Computed values

We ran PBEsol on Pd (Fm-3m) and found that its V/N is 14.5 A^3/atom. When it is measured, the volume is 14.75 Å³/atom (diffraction).
We ran PBEsol on C2Mn5 (C2/c, No. 15) (-1.5% isotropic strain within the (001) plane) and found that its V/N is 8.6 A^3/atom. When unstrained C2Mn5 (C2/c) is measured, the volume is 9.66 Å³/atom (298 K, diffraction).
When Cl5K3Rb2 (C2/m, No. 12) (+2.4% isotropic strain within the (010) plane) is calculated with WC, the V/N is 27.5 A^3/atom.
We ran PBE on delafossite CuInO2 (R-3m) and found that its V/N is 14.3 A^3/atom. When it is measured, the volume is 13.60 Å³/atom (diffraction).
We ran r2SCAN on 2H-germanium carbide and found that its V/N is 11.9 A^3/atom.
When manganese(II) bromide (C2/m, No. 12) is calculated with LDA, the V/N is 24.4 A^3/atom.
We ran MACE-MPA-0+D3(BJ) (machine-learned potential) on sulvanite Cu3S4V and found that its V/N is 18.8 A^3/atom. As measured, it has a volume of 19.59 Å³/atom (diffraction).
When MoS2Se2W (P-6m2, No. 187) (+1% uniaxial deformation along [1-100]) is calculated with GFN1-xTB (tight binding), the V/N is 18.3 A^3/atom.
When C2MoZr (R-3m, No. 166) is calculated with PET-OMat-S (machine-learned potential), the V/N is 11.5 A^3/atom.
We ran GFN1-xTB (tight binding) on S3SeW2 (P3m1, No. 156) (+2.4% isotropic strain within the (0001) plane) and found that its V/N is 18.1 A^3/atom.
We ran GFN1-xTB (tight binding) on Al2As3Ga2P (Cm, No. 8) and found that its V/N is 22.5 A^3/atom.
When Rb2PbCdCl6 (P4/mmm) is calculated with PBEsol, the V/N is 31.7 A^3/atom.
We ran vdW-DF-C09 on Rb2Se3 (Cmc21, No. 36) (-1.5% uniaxial deformation along [010]) and found that its V/N is 31.9 A^3/atom. In experiments on unstrained Rb2Se3 (Cmc21), the volume is 34.02 Å³/atom (diffraction).
We ran PBE+D3(BJ) on CdLi2Se4Si (I-4, No. 82) and found that its V/N is 23.7 A^3/atom.
When lead hafnate (P4mm, No. 99) is calculated with r2SCAN, the V/N is 14.3 A^3/atom. Experiment gives PbHfO3 (Pbam) a volume of 14.10 Å³/atom (100 K, diffraction).
When CuPt-ordered GaInSb2 (-0.75% isotropic strain within the (0001) plane) is calculated with PET-OMat-S (machine-learned potential), the V/N is 33.0 A^3/atom.